DFT results

Compound, Space group, Case, Method, Remark, Result, experiment
HfSSe, "P-3m1, trigonal", under an applied pressure of 2 GPa, HSE06@PBE, -, calculated smallest valence-to-conduction band gap at the same k-point 1.888 eV, -
HfSnSe2Te2, -, 2D form, DFT (PBEsol), doubtful, work function 5.33 eV, -
CsPbClBr2, P4/mmm, -, DFT (PBE), -, reciprocal of the direction-averaged inverse hole effective mass 0.187 m0; arithmetic mean of the Voigt and Reuss shear moduli 8.50 GPa; VRH Young's modulus 22.30 GPa; elastic constant C11 44.05 GPa; elastic constant C12 6.65 GPa; elastic constant C13 7.35 GPa, -
Pb4SnSeTe4, "R3m, rhombohedral", -, DFT (PBEsol), -, ΔHf -0.38 eV per atom, -
Pb3Zr2Se7, "I4/mmm, tetragonal", -, DFT (PBEsol), -, ΔHf -0.67 eV per atom, -
Li2NbBiO6, "R-3, rhombohedral", (0001) plane strained biaxially by +0.75%, DFT (PBEsol), -, me* 0.73 m0, -
KLaInTaO6, "P4mm, tetragonal", -, r²SCAN+rVV10, -, calculated band gap 1.99 eV, -
Ba2LaRuO6, "R-3, rhombohedral", -, PET-OMat-S+D3(BJ) (machine-learned potential), -, V/N 15.8 Å³ per atom, Ba2LaRuO6 (P-1): volume 15.59 Å³/atom (diffraction)
Ti3WNi2Al6, "P2/m, monoclinic", -, PET-OMat-S (machine-learned potential), -, ΔHf -0.39 eV per atom, -
Ti2ZrCN2, "I4/mmm, tetragonal", (110) plane strained biaxially by -4.5%, DFT (PBEsol), -, V/N 9.8 Å³ per atom, -
ordered Sc0.875In0.125N, "C2/m, monoclinic", "+1% (010) biaxial strain, out-of-plane dimension fixed", DFT (PBE), -, reciprocal of the direction-averaged inverse hole effective mass 0.390 m0; E(ε) − E(0) 3.443 meV atom⁻¹; mean in-plane normal stress in the tension-positive convention 4.620 GPa, -
CePdSn, "F-43m, cubic", -, DFT (PBEsol), -, incompressibility 95 GPa, -
Co3Pd, Imm2, spins ferromagnetic, DFT (PBE), -, electronic DOS in a window of about ±0.4 eV centered on the Fermi energy 0.938 states/eV per atom; near-EF spin polarization -69.75 %; maximum local spin moment 1.857 μB, -
LiAu7O4, "C2/m, monoclinic", -, SevenNet-l3i5 (machine-learned potential), -, lowest zone-center optical phonon frequency (negative if imaginary) -109.1 1/cm, -
Bi3AlO6, "Imm2, orthorhombic", -, DFT (PBEsol), doubtful, reciprocal of the direction-averaged inverse hole effective mass 0.832 m0, -
ErNbS4, I-4m2, -, MACE-MPA-0 (machine-learned potential), -, lowest zone-center optical phonon frequency (negative if imaginary) -182.9 1/cm, -
GeTiO4, "F-43m, cubic", -, PET-OMat-S (machine-learned potential), -, arithmetic mean of the Voigt and Reuss shear moduli 21.59 GPa; VRH Young's modulus 60.33 GPa; elastic constant C11 115.7 GPa; elastic constant C12 88.47 GPa; elastic constant C44 29.41 GPa; Voigt-Reuss-Hill Poisson ratio ν_VRH 0.397, -
AuBr, "P42/ncm, tetragonal", -1% [100] uniaxial strain, HSE06@PBE, -, calculated smallest valence-to-conduction band gap at the same k-point 2.398 eV, -
CuMgAlAs2, Pmmm, -, DFT (LDA), -, ΔHf 0.03 eV per atom, -
Mn2NiCd, "P4/mmm, tetragonal", -, PET-OMat-S (machine-learned potential), -, "elastic constant C44 71.14 GPa; Voigt-Reuss-Hill Poisson ratio ν_VRH 0.303; longitudinal sound speed in the polycrystalline material 4.415 km/s; speed of sound (shear waves, polycrystal) 2.345 km/s; Debye temperature from elastic wave velocities 317.4 K", -
VMoC2, "R-3m, rhombohedral", -, DFT (PBEsol), -, electronic DOS in a window of about ±0.2 eV centered on the Fermi energy 0.545 states/eV per atom; mean magnitude of the group velocity on the Fermi surface 5.299 10⁵ m/s, -
SbB7N8, "P-6m2, hexagonal", -, vdW-DF2, doubtful: it includes the strain energy of another functional's geometry, ΔHf 0.24 eV per atom, -
Ruddlesden-Popper Sr2TiO4, "I4/mmm, tetragonal", -, WC, -, V/N 13.5 Å³ per atom, volume 13.58 Å³/atom (diffraction)
ordered W0.25Mo0.75S2, "P-6m2, hexagonal", (0001) plane strained biaxially by -2.4%, HSE06@PBE, -, calculated band gap 1.48 eV, -
rutile MgF2, "P42/mnm, tetragonal", -, HSE06@PBE, -, calculated band gap 9.11 eV, band gap 12.0 eV
zinc-blende AlP, F-43m, +0.75% shear strain between [110] and [001], PBE+D3, doubtful: it includes the strain energy of another functional's geometry, E(ε) − E(0) 0.228 meV atom⁻¹, -
VN, "Fm-3m, cubic", using the NbN cell parameters, DFT (LDA), -, magnetic moment per atom 0.00 μB/atom, -
MnPS3, -, "2D form, using the MnPSe3 cell parameters", DFT (PBEsol), -, magnetic moment per atom 1.00 μB/atom, -
V2RuCoGe2, "Pmn21, orthorhombic", -, DFT (PBEsol), -, electronic DOS in a window of about ±0.4 eV centered on the Fermi energy 1.002 states/eV per atom, -
Al6P5As, "P3m1, trigonal", -, DFT (r2SCAN), -, calculated band gap 1.61 eV, -
ordered Sn0.5Ge2.5N4, "Pm, monoclinic", [001]–[010] shear strain: +3.6%, DFT (PBEsol), -, average nearest-neighbor distance ⟨dNN⟩ 1.849 angstrom; min. Ge–1NN distance 1.804 angstrom; d_max from Ge to its first coordination shell 1.894 angstrom, -
ZrW2N3, "I4/mmm, tetragonal", -, r²SCAN+SOC, -, ΔHf -0.47 eV per atom, -